First-principles data

At the PET-OMat-S (machine-learned potential) level, Ga in I-43d shows an average volume per atom of 19.0 Å³/atom. Experimentally, Ga (Cmcm) has a volume of 18.63 Å³/atom (220 K, diffraction).
At the MACE-MPA-0 (machine-learned potential) level, Pb2SSe in No. 166 shows an average volume per atom of 28.7 Å³/atom.
At the DFT-PBE level, TaVO5 (tantalum vanadium oxide) in No. 6 shows an average volume per atom of 12.9 Å³/atom. In experiments on TaVO5 (Pnma), the volume is 16.19 Å³/atom (diffraction).
At the DFT-PBEsol level, PdNiGe2 (palladium nickel germanide) in No. 31 (+1.5% uniaxial strain along [001]) shows an average volume per atom of 14.6 Å³/atom.
At the DFT-r2SCAN level, L12 Ag3In in Pm-3m shows an average volume per atom of 18.4 Å³/atom. Experimentally, it has a volume of 17.79 Å³/atom (diffraction).
At the PET-OMat-S (machine-learned potential) level, PbSn4Te5 (lead tin telluride) in No. 139 shows an average volume per atom of 33.4 Å³/atom.
At the DFT (LDA) level, alpha-SnCN2H5I3 in Amm2 (+3% uniaxial strain along [010]) shows an average volume per atom of 19.6 Å³/atom. When unstrained SnCN2H5I3 (Amm2) is measured, the volume is 21.13 Å³/atom (340 K, diffraction).
At the SevenNet-l3i5 (machine-learned potential) level, AgAu2N (silver gold nitride) in No. 123 shows an average volume per atom of 19.9 Å³/atom.
According to rSCAN, MgSiN2 (magnesium silicon nitride) in No. 160 (-1.5% biaxial strain in the (0001) plane) has an average volume per atom of 10.5 Å³/atom.
At the PET-OMat-S (machine-learned potential) level, Cs2MnNiI6 in P-3m1 (-3.6% uniaxial strain along [1-100]) shows an average volume per atom of 40.3 Å³/atom.
According to DFT (LDA), YInAl2N4 (yttrium indium aluminum nitride) in No. 10 has an average volume per atom of 10.7 Å³/atom.
According to PET-MAD-S 1.6 (machine-learned potential), WRe intermetallic in No. 221 (at 16 GPa) has an average volume per atom of 14.4 Å³/atom.
According to DFT-r2SCAN, cubic tantalum carbide has an average volume per atom of 11.1 Å³/atom. When it is measured, the volume is 11.04 Å³/atom (diffraction).
At the rev-vdW-DF2 level, Ge3Bi2Te6 in No. 160 (-0.5% biaxial strain in the (0001) plane) shows an average volume per atom of 30.6 Å³/atom. Experimentally, unstrained Ge3Bi2Te6 (R3m) has a volume of 28.37 Å³/atom (diffraction).
According to MACE-MPA-0 (machine-learned potential), Fe13Mn3 intermetallic in No. 123 (+1.5% biaxial strain in the (001) plane) has an average volume per atom of 11.7 Å³/atom.
According to PET-OMAD-S (machine-learned potential), monoclinic silver telluride has an average volume per atom of 21.9 Å³/atom. Experiment gives Ag2Te (P21/c) a volume of 22.58 Å³/atom (295 K, diffraction).